Computed values

PbBrF (P4/nmm, no. 129) was studied in r2SCAN, where its r2SCAN electronic dielectric constant equals 4.95.
LiFeP2O7 (C2, no. 5) was studied in PBE+U, where its average volume per atom equals 10.9 A^3/atom. Experiment gives LiFeP2O7 (P21) a volume of 11.60 Å³/atom (diffraction).
Within r2SCAN, LaAlSiH (P4/nmm) is found to have a magnetic moment per atom of 0.00 μ_B/atom.
Within r2SCANh, Cs14Cu11O13 (C2, no. 5) is found to have an electronic band gap (r2SCANh hybrid meta-GGA) of 1.76 eV and a r²SCANh direct–fundamental gap difference of 0.01 eV.
Within r2SCAN, Hf3Os5Ga2 (R-3m, no. 166) is found to have a mass per unit volume of 17.10 g/cm^3, an energy above the lowest-energy combination of other phases of 109 meV atom⁻¹, a cohesive energy of the solid of 6.97 eV per atom and a density of states at the Fermi level of 0.57 per eV per atom.
Within r2SCAN, CsTiF4 (Cmcm) is found to have an average volume per atom of 18.8 A^3/atom. As measured, CsTiF4 (P4/nmm) has a volume of 16.91 Å³/atom (diffraction).
Within r2SCAN, Nb2FeCoB2 (Pmc21, no. 26) is found to have a shear elastic modulus of 163 GPa and an E-modulus of 404 GPa.
ScNi2Ge3 (I4/mmm, no. 139) was studied in r2SCAN, where its magnetic moment per atom equals 0.00 μ_B/atom.
Ba2Pt9Ag2Zn6 (R-3m) was studied in r2SCAN, where its mass per unit volume equals 13.04 g/cm^3, its energy above the lowest-energy combination of other phases equals 30 meV atom⁻¹, its cohesive energy of the solid equals 4.27 eV per atom and its density of states at the Fermi level equals 0.30 per eV per atom.
Within r2SCAN+rVV10, TlRhTeBr2 (C2/m) is found to have an enthalpy of formation of -0.68 eV per atom.
Within r2SCAN, NiPtSi (P-62m, no. 189) (treated as non-magnetic) is found to have a mass per unit volume of 11.91 g/cm^3, a cohesive energy of the solid of 5.57 eV per atom and a density of states at the Fermi level of 0.205 per eV per atom.
Mn2O3(OH) (P21/m, no. 11) was studied in r2SCAN+U, where its enthalpy of formation equals -1.74 eV per atom.
Within r2SCAN+rVV10, AgBiSe2 (P3m1) is found to have a shear elastic modulus of 10 GPa and an E-modulus of 28.3 GPa.
CsBiF6 (R-3m) was studied in PBE, where its calculated band gap equals 2.95 eV.
CsCaBr2Cl (I4/mmm) was studied in r2SCAN+rVV10, where its magnetic moment per atom equals 0.00 μ_B/atom.
CoAlH6 (R-3, no. 148) was studied in r2SCAN, where its average volume per atom equals 6.8 A^3/atom.
tetragonal NaTaO3 was studied in r2SCAN, where its mass per unit volume equals 7.05 g/cm^3, its energy above the lowest-energy combination of other phases equals 8 meV atom⁻¹ and its cohesive energy of the solid equals 6.40 eV per atom. When NaTaO3 (Pnma) is measured, the density is 7.127 g/cm³ (single crystal).
CaTiN2 (P21/c, no. 14) was studied in PBE, where its average volume per atom equals 14.8 A^3/atom. In experiments on CaTiN2 (Pmmn), the volume is 13.41 Å³/atom (293 K, diffraction).
LaPtIn2 (Cmcm) was studied in PBE, where its mass per unit volume equals 9.67 g/cm^3, its energy above the lowest-energy combination of other phases equals 13 meV atom⁻¹, its cohesive energy of the solid equals 4.36 eV per atom and its density of states at the Fermi level equals 0.77 per eV per atom.
La3DyFe4O12 (Pm, no. 6) was studied in r2SCAN+U, where its average volume per atom equals 12.0 A^3/atom.
Within r2SCAN, KCdTl (Imma, no. 74) is found to have a magnetic moment per atom of 0.00 μ_B/atom.
KB2H7 (Imm2, no. 44) was studied in PBE, where its average volume per atom equals 12.4 A^3/atom.
(SF3)(AsF6) (P63, no. 173) was studied in PBE+D3, where its magnetic moment per atom equals 0.00 μ_B/atom.
K3Na2Lu7O13 (Pmn21, no. 31) (compare: mixture) was studied in LDA against the same mixture, where its LDA energy relative to the mixture of competing phases equals 34 meV atom⁻¹.
D019 YMg3 (P63/mmc) was studied in PBE, where its enthalpy of formation equals -0.09 eV per atom.
Fe2Ga9 (I4/mmm, no. 139) was studied in r2SCAN, where its max. atomic moment equals 2.26 μB, its magnetisation μ_0M equals 0.00 T, its abs(P(E_F)) equals 0.0 % and its energy of the lowest non-ferromagnetic order relative to the ferromagnetic state equals -58 meV per magnetic atom.
CuHf2PS6 (R3, no. 146) was studied in r2SCAN+rVV10, where its average volume per atom equals 20.7 A^3/atom.
Ba2BeF6 (C2/c, no. 15) was studied in r2SCAN, where its mass per unit volume equals 4.62 g/cm^3, its energy above the lowest-energy combination of other phases equals 24 meV atom⁻¹ and its cohesive energy of the solid equals 5.46 eV per atom.
Within HSE06, Cs2AuP (Cmcm, no. 63) is found to have a calculated band gap of 1.28 eV.
NbI3Br (Cm) was studied in r2SCAN+D4, where its enthalpy of formation equals -0.71 eV per atom.
Within r2SCAN, Li5GeAs3 (Imm2, no. 44) is found to have a mass per unit volume of 3.37 g/cm^3, an energy above the lowest-energy combination of other phases of -19 meV atom⁻¹ and a cohesive energy of the solid of 2.91 eV per atom. In experiments on Li5GeAs3 (Fm-3m), the density is 3.27 g/cm³ (x-ray density).
Eu2AtF3 (P-3m1, no. 164) was studied in r2SCAN+rVV10, where its max. atomic moment equals 6.75 μB, its magnetisation μ_0M equals 1.36 T and its energy of the lowest non-ferromagnetic order relative to the ferromagnetic state equals 1 meV per magnetic atom.